DFT results

* ordered AlAs$_{0.75}$Sb$_{0.25}$ (010) (Cm, No. 8), film 6.2 angstroms in thickness: GGA-PBE calculated lowest direct band-gap energy E$_{dir}$ 0.252 eV
* ordered Sc$_{0.5}$Ga$_{0.5}$N (11$\bar{2}$0) (P3m1, No. 156), film 8.5 angstroms in thickness: SCAN calculated lowest direct band-gap energy E$_{dir}$ 2.069 eV
* rock-salt MgO (110), film 10.5 angstroms in thickness: HSE03 calculated lowest direct band-gap energy E$_{dir}$ 3.159 eV; vs expt.: bulk MgO (Fm-3m): band gap 7.8 eV
* ordered Sn$_{0.5}$Ge$_{0.5}$O$_{2}$ (I4$_{1}$/a, No. 88): HSE06@PBE calculated lowest direct band-gap energy E$_{dir}$ 2.549 eV